{"compound": "Mn2ScBa3O9", "space_group": "P-3m1, #164", "method": "DFT-HSE06", "remark": "not the ground state", "net magnetization [μ_B/atom]": 0.47}
{"compound": "Pd2Co5Fe3", "space_group": "P3m1, #156", "method": "AM05", "net magnetization [μ_B/atom]": 1.69}
{"compound": "FeBaS2O8", "space_group": "P-3m1, #164", "method": "DFT-PBEsol", "net magnetization [μ_B/atom]": 0.33}
{"compound": "IrRuMoO6", "space_group": "P-3m1, #164", "system": "at 6 GPa", "method": "DFT-HSE06", "net magnetization [μ_B/atom]": 0.21}
{"compound": "Ga5Mn2", "space_group": "P4/mbm, #127", "system": "at 12 GPa", "method": "DFT (LDA)", "net magnetization [μ_B/atom]": 0.47, "experimental value": "Ga5Mn2 (P4/mbm) at ambient pressure: saturation moment per atom 0.3871 μB (magnetisation measurement)"}
{"compound": "MnCa5Se6", "space_group": "C2/m, #12", "method": "DFT-PBEsol", "net magnetization [μ_B/atom]": 0.42}
{"compound": "Co2SrO3", "space_group": "Cmmm, #65", "method": "DFT (LDA)", "remark": "doubtful", "net magnetization [μ_B/atom]": 0.56}
{"compound": "Rh2MnTi", "space_group": "P4/mmm, #123", "system": "at the lattice parameters of TiMnCo2", "method": "DFT-PBEsol", "net magnetization [μ_B/atom]": 1.02}
{"compound": "CoPt5Mn2", "space_group": "P3m1, #156", "system": "(0001)-plane biaxial strain: +3%, cell clamped out of plane", "method": "DFT-r2SCAN", "net magnetization [μ_B/atom]": 1.41}
{"compound": "Pt3V", "space_group": "P63/mmc, #194", "method": "DFT-PBEsol", "net magnetization [μ_B/atom]": 0.14, "experimental value": "Pt3V (Cu3Au type, Pm-3m): saturation moment per atom 0.0253 μB (atomically ordered)"}
{"compound": "PtMnFe2", "space_group": "Fm-3m, #225", "method": "WC", "net magnetization [μ_B/atom]": 2.36}
{"compound": "Ga3Co4V", "space_group": "Cmcm, #63", "method": "DFT-r2SCAN", "net magnetization [μ_B/atom]": 0.26}
{"compound": "GaCo2Mg2", "space_group": "Immm, #71", "system": "at the lattice parameters of Mg2Pd2Ga", "method": "DFT-r2SCAN", "net magnetization [μ_B/atom]": 0.56}
{"compound": "CoScC", "space_group": "P42/mmc, #131", "system": "AFM stacking of FM (100) layers", "method": "DFT-r2SCAN", "remark": "doubtful", "net magnetization [μ_B/atom]": 0.00}
{"compound": "Hg2Mn4SeTe5", "space_group": "Cm, #8", "system": "at the lattice parameters of Cd4Hg2SeTe5", "method": "DFT-HSE06", "net magnetization [μ_B/atom]": 1.67}
{"compound": "ReSrTeO6", "space_group": "P312, #149", "method": "MS-PBEl", "net magnetization [μ_B/atom]": 0.11}
{"compound": "SnCoPd2", "space_group": "F-43m, #216", "method": "rev-vdW-DF2", "net magnetization [μ_B/atom]": 0.30}
{"compound": "Bi2AuNi9", "space_group": "P4/mmm, #123", "method": "DFT-r2SCAN", "net magnetization [μ_B/atom]": 0.13}
{"compound": "Rh3Co2Ru3", "space_group": "Pmm2, #25", "system": "shear strain of +4.5% between the [010] and [001] directions", "method": "SCAN+rVV10", "net magnetization [μ_B/atom]": 0.57}
{"compound": "Ni4Pt4Fe", "space_group": "I4/mmm, #139", "method": "DFT-r2SCAN", "net magnetization [μ_B/atom]": 0.88}
{"compound": "Pd2CoMnGe8", "space_group": "I4mm, #107", "method": "DFT-HSE06", "remark": "not the ground state", "net magnetization [μ_B/atom]": 0.36}
{"compound": "HfAl2MnO6", "space_group": "R3, #146", "method": "DFT-PBEsol", "remark": "not the ground state", "net magnetization [μ_B/atom]": 0.50}
{"compound": "NiPd6", "space_group": "C2/m, #12", "method": "DFT-r2SCAN", "net magnetization [μ_B/atom]": 0.45}
{"compound": "Cr2BiTe6", "space_group": "P-31m", "system": "spins ferromagnetic", "method": "DFT-PBEsol", "net magnetization [μ_B/atom]": 0.50}